First-principles data

[DFT-r2SCAN] MnCuRbSe2 in I-4m2, No. 119: formation energy from the elements = -0.96 eV per atom
[r2SCAN+rVV10] 1T-NiTe2 in P-3m1: volume per atom = 22.6 Å³/atom [expt.: volume = 22.94 Å³/atom (diffraction)]